Computed values

CoMnNi3Pt3 (space group P-4m2, No. 115), -2.25% biaxial strain in the (001) plane
functional: GGA-PBEsol
theoretical band-gap energy: 0.0 eV

MoS2SeTeW, two-dimensional crystal, +1.6% uniaxial strain along a shortest lattice vector
functional: DFT-LDA
theoretical band-gap energy: 1.3 eV

As4S3Se3 (space group Cm)
functional: PBE0@PBE
theoretical band-gap energy: 1.8 eV
measured: As4S3Se3 (amorphous): optical gap = 2.0 eV

kesterite Cu2Se4SnZn (space group I-4, No. 82), -0.75% biaxial strain in the (001) plane
functional: r²SCAN
remark: doubtful: so small a gap may close between the k-points
theoretical band-gap energy: 0.1 eV
measured: unstrained Cu2Se4SnZn (tetragonal (kesterite or stannite), I-4): band gap = 0.93 eV (300 K, spectroscopic ellipsometry)

K2TaNbO6 (space group P4/mmm)
functional: PBE0@PBE
theoretical band-gap energy: 4.2 eV
measured: KTa0.5Nb0.5O3 (alloy): band gap = 3.6 eV

GaN6Sc5 (space group C2/m, No. 12)
functional: GGA-PBE
theoretical band-gap energy: 0.3 eV

AsHgIZn (space group P3m1, No. 156)
functional: HSE
theoretical band-gap energy: 0.6 eV

Hg6SeTe6Zn (space group R3m, No. 160)
functional: r²SCAN
theoretical band-gap energy: 0.0 eV

CaGa2As2 (space group R-3m), on the lattice of CaGa2Sb2
functional: DFT-LDA
theoretical band-gap energy: 0.0 eV

Al2AsO8P (space group P222, No. 16), -2.4% biaxial strain in the (100) plane
functional: r2SCAN+rVV10
theoretical band-gap energy: 4.1 eV

CNRuTa (space group P4/mmm, No. 123)
functional: r2SCAN+rVV10
theoretical band-gap energy: 0.0 eV

cubic perovskite O3PbSn
functional: GW (G0W0 from PBE)
theoretical band-gap energy: 2.6 eV
measured: O3PbSn (Fd-3m): band gap = 2.8 eV (powder, UV-vis diffuse reflectance)

PdSi2Ti (space group Pmc2_1, No. 26), +3% biaxial strain in the (001) plane
functional: GGA-PBE
theoretical band-gap energy: 0.0 eV

O9SnSr3Ti2 (space group P4/mmm, No. 123), +4.5% biaxial strain in the (001) plane
functional: PBE0
theoretical band-gap energy: 3.7 eV

B3 AlP
functional: PBE0
theoretical band-gap energy: 3.1 eV
measured: band gap = 2.43 eV (zincblende, 300 K, indirect)

dhcp Pd (space group P63/mmc), +2% biaxial strain in the (0001) plane
functional: WC
theoretical band-gap energy: 0.0 eV
measured: unstrained Pd (phase not stated): band gap = 0 eV (a metal, no gap)

GaInSTe (space group Pm, No. 6)
functional: HSE06@PBE
theoretical band-gap energy: 1.6 eV

Al3N4Sc (space group P-43m, No. 215)
functional: HSE
theoretical band-gap energy: 4.4 eV

Cl6KNb (space group F-43m, No. 216)
functional: GW (G0W0 from PBE)
theoretical band-gap energy: 4.2 eV

S6SnZn5 (space group P3m1, No. 156)
functional: PBE0
theoretical band-gap energy: 1.8 eV

FePt2Ni9 (space group Cmmm), +4.5% biaxial strain in the (001) plane
functional: GGA-PBE
theoretical band-gap energy: 0.0 eV

MoSSe, two-dimensional crystal, +4.8% biaxial strain in its plane
functional: HSE06@PBE
theoretical band-gap energy: 1.4 eV

P2S6Zr (space group Fdd2, No. 43), +1.2% biaxial strain in the (100) plane
functional: HSE06@PBE
theoretical band-gap energy: 3.2 eV

Fe3Ni3Pt2 (space group P4mm, No. 99)
functional: rSCAN
theoretical band-gap energy: 0.0 eV